Calculated properties

Task: estimate the r2SCAN+U result for CoMn2F6 in P-31m.
Answer: average volume per atom 12.3 A^3/atom

Task: estimate the r2SCAN+D4 result for AsAuF₈ in P1̄.
Answer: average volume per atom 14.8 A^3/atom

Q: What does r2SCAN give for SrAg₂O₄ (strontium silver oxide) in Cmmm?
A: The average volume per atom is 15.6 A^3/atom.

Q: What does r2SCAN+rVV10 give for dicalcium nitride in P6₃/mmc?
A: The average volume per atom is 24.0 A^3/atom.
When Ca2N (R-3m) is measured, the volume is 24.02 Å³/atom (298 K, diffraction).